compound & space group & case & functional & remark & result & measured \\
\hline
cubic perovskite yttrium monoaluminate & - & - & SevenNet-0+D3(BJ) (machine-learned potential) & without LO-TO splitting & highest zone-center phonon frequency 808 cm-1 & - \\
ordered Ge$_{0.1}$Si$_{0.9}$ & Cm & uniaxially strained by -2% along [010] & DFT-PBEsol & - & energy relative to the unstrained cell 4.041 meV/atom; uniaxial stress, positive in tension -3.226 GPa & - \\
GeZr$_2$O$_6$ & C222 & - & vdW-DF-C09 & - & volume 22.0 Å³/atom & - \\
zinc-blende Si$_{0.5}$Sn$_{0.5}$ & - & - & DFT-r2SCAN & - & energy relative to the I-4m2 structure -316.8 meV/atom & - \\
NaInS2 & Pna21 & - & DFT-PBE & - & hole mass (harmonic mean over directions) 0.770 m_e & - \\
Bi2O2Te & I4/mmm & - & LAK & - & volume 21.5 Å³/atom & - \\
L12 Cu$_3$Au & Pm$\bar{3}$m & - & DFT-PBEsol & - & lowest optical phonon at the zone centre (negative if imaginary) 135.5 cm⁻¹ & - \\
sodium lanthanum titanate & I$\bar{4}$2m & (100) plane strained biaxially by +1.2% & DFT-PBE & - & theoretical band gap 2.03 eV & - \\
cobalt diiodide & C2/m & - & DFT-HSE06 & doubtful: the cell's symmetry or starting geometry may have kept it from a lower structure & largest spin moment on one atom 2.586 μB & - \\
Li$_2$MgSb & P4/mmm & - & PBE+D3(BJ) & - & density of states within about 0.2 eV of the Fermi level 0.207 states/eV per atom; mean Fermi velocity 8.241 10⁵ m/s & - \\
ordered In$_{0.875}$Ga$_{0.125}$ & Cmmm & uniaxially strained by +0.75% along [100] & DFT-PBE & - & lattice constant a 6.519 Å; lattice constant b 9.753 Å; lattice constant c 6.664 Å; density 6.846 g/cm³; mean distance to the nearest neighbour 3.260 Å; shortest distance from In to its first shell of neighbours 3.260 Å & - \\
PtPdBr8 & Imm2 & - & SCAN & - & density of states within about 0.2 eV of the Fermi level 0.769 states/eV per atom & - \\
ordered K$_{0.5}$Li$_{0.5}$BiO$_3$ & R3 & - & MACE-MPA-0 (machine-learned potential) & without LO-TO splitting & highest zone-center phonon frequency 641 cm-1 & - \\
ordered Cd$_{0.75}$Zn$_{0.25}$Te$_{0.5}$Se$_{0.5}$ & Cmm2 & uniaxially strained by +1.5% along [010] & DFT (LDA) & - & mean electron effective mass 0.05 m_e & - \\
Li2NbBiO6 & R3 & - & DFT-HSE06 & - & theoretical band gap 2.86 eV & - \\
trimagnesium diarsenide & Pn$\bar{3}$m & (001) plane strained biaxially by +2.4% & DFT (LDA) & - & lowest optical phonon at the zone centre (negative if imaginary) -56.76 cm⁻¹ & - \\
4H-carborundum & - & -2.4% equibiaxial strain in (0001), other strain components zero & DFT-PBE & - & static dielectric constant 10.3 & unstrained SiC (4H, P63mc): static permittivity = 10 (300 K) \\
ordered Ta$_{0.4}$Nb$_{0.6}$N & P$\bar{6}$m2 & (0001) plane strained biaxially by +0.8% & DFT-PBEsol & - & volume 10.8 Å³/atom & - \\
VMnAs & P4/nmm & +2.25% equibiaxial strain in (100), other strain components zero & DFT-PBEsol & - & density of states within about 0.2 eV of the Fermi level 1.050 states/eV per atom; spin polarisation near the Fermi level 0.92 %; largest spin moment on one atom 2.756 μB; energy relative to the unstrained cell 8.605 meV/atom; mean in-plane stress, positive in tension 4.791 GPa & - \\
ordered Al$_{0.5}$Ga$_{0.5}$N & P3m1 & (11$\bar{2}$0) plane strained biaxially by -3% & r2SCAN+rVV10 & - & energy relative to the unstrained cell 25.57 meV/atom; mean in-plane stress, positive in tension -12.56 GPa & - \\
rock-salt hafnium mononitride & Fm$\bar{3}$m & - & optB88-vdW & without LO-TO splitting & highest zone-center phonon frequency 491 cm-1 & - \\
ScSbO$_4$ & Cmmm & shear strain of +3.6% between the [001] and [010] directions & mBJ & doubtful: the differences between the cells may be largely numerical noise or rounding & hole mass (harmonic mean over directions) 2.247 m_e & - \\
ZrNbMn & Imma & uniaxially strained by -0.8% along [001] & DFT-PBE & - & longest distance from Nb to its first shell of neighbours 3.102 Å; mean transverse strain 0.314 % & - \\
ordered Mg$_{0.5}$Hg$_{0.25}$Zn$_{0.25}$O & I4mm & - & DFT-PBE & - & volume 11.8 Å³/atom & - \\
WRe$_7$ & Pmmm & - & PET-OMat-S (machine-learned potential) & - & bulk modulus 328 GPa & - \\
lead titanium oxide & Pm$\bar{3}$m & fixed PbHfO$_3$ cell & DFT-PBE & - & theoretical band gap 1.60 eV & - \\
bismuth(III) telluride & - & 2D slab & optB88-vdW & - & theoretical band gap 1.04 eV & - \\
MgZn4Te5 & R3m & - & MACE-MPA-0+D3(BJ) (machine-learned potential) & - & volume 29.5 Å³/atom & - \\
CsTiBr3 & P63/mmc & +3% biaxial strain in the (0001) plane & DFT (LDA) & doubtful: the k-mesh, or the interpolation on it, may be too coarse & net magnetic moment 0.25 μB/atom & - \\
3R-molybdenum(IV) sulfide & - & pressurized to 2 GPa & GFN1-xTB (tight binding) & doubtful: it relaxed to a cell whose proportions differ from the given one's by over 8% & volume 17.2 Å³/atom & MoS2 (R3m) at ambient pressure: volume = 17.68 Å³/atom (diffraction) \\
Bi6SSe2Te6 & - & sheet & DFT-PBEsol & doubtful & electron affinity 4.37 eV & - \\
B27 iron monoboride & - & uniaxially strained by +1.5% along [010] & DFT-PBE & - & longest distance from B to its first shell of neighbours 1.807 Å; mean transverse strain -0.566 % & - \\